DFT results

monoclinic InSbS$_{4}$ [P2/m, no. 10] by MACE-MPA-0+D3(BJ) (machine-learned potential) (remark: doubtful: it relaxed to a cell whose proportions differ from the given one's by over 8%) => average volume per atom 21.7 Å^3/atom
cubic Cu$_{6}$SiO$_{8}$ [F$\bar{4}$3m, no. 216] by SCAN => computed bandgap 0.33 eV
A15 V3Sn [Pm-3n] by AM05 => computed bandgap 0.00 eV; vs lab value: band gap = 0 eV (a metal, no gap)
monoclinic ordered Ga$_{0.6}$In$_{0.4}$As$_{0.8}$Sb$_{0.2}$ [Cm, no. 8] by HSE06 => formation energy per atom -0.36 eV atom⁻¹
rhombohedral ordered Cd$_{0.2}$Zn$_{0.8}$S$_{0.4}$Te$_{0.6}$ [R3m, no. 160], +1.6% biaxial strain in the (10-10) plane, other dimensions held by HSE06 => computed bandgap 1.20 eV
monoclinic ordered ZnSe$_{0.25}$S$_{0.5}$Te$_{0.25}$ [Cm, no. 8] by PET-OMat-S (machine-learned potential) (remark: without LO-TO splitting) => highest-frequency Γ mode without LO–TO splitting 281 cm⁻¹
Ir5Pt3 [P4/mmm], on the lattice of Ir5Rh3 by BEEF-vdW => DOS near E$_{F}$ (about ±0.2 eV) 1.304 states/eV per atom
NbVP [P-62m] by r2SCAN => DOS near E$_{F}$ (about ±0.2 eV) 0.491 states/eV per atom
Al2BiSbTe4 [P2/m] by r2SCAN (remark: without LO-TO splitting) => highest-frequency Γ mode without LO–TO splitting 235 cm⁻¹
tetragonal B$_{2}$PN [P$\bar{4}$m2, no. 115] by PBEsol => computed bandgap 0.29 eV
Mg2PdSi2 [P4/mbm] by HSE06 => average volume per atom 16.7 Å^3/atom
PdCoO$_{2}$ delafossite, +1.2% biaxial strain in the (0001) plane by PBEsol+DMFT => maximum dynamically screened moment of a d shell in the paramagnetic state 0.076 μ_B, largest equal-time local magnetic moment of any d shell 1.038 μ_B, QP mass enhancement 1.237
orthorhombic CdZn$_{5}$O$_{6}$ [C222, no. 21] by HSE06 => computed bandgap 2.03 eV
cubic PbZrF$_{6}$ [Fm$\bar{3}$m, no. 225] by TASK => harmonic mean of the directional hole effective masses 0.715 m0
orthorhombic LaAlSe$_{2}$ [Pmn2$_{1}$, no. 31] by r2SCAN (remark: without LO-TO splitting) => highest-frequency Γ mode without LO–TO splitting 346 cm⁻¹
rhombohedral GeBi$_{2}$Se$_{4}$ [R$\bar{3}$m, no. 166], at 0.5 GPa by HSE06 => computed bandgap 0.81 eV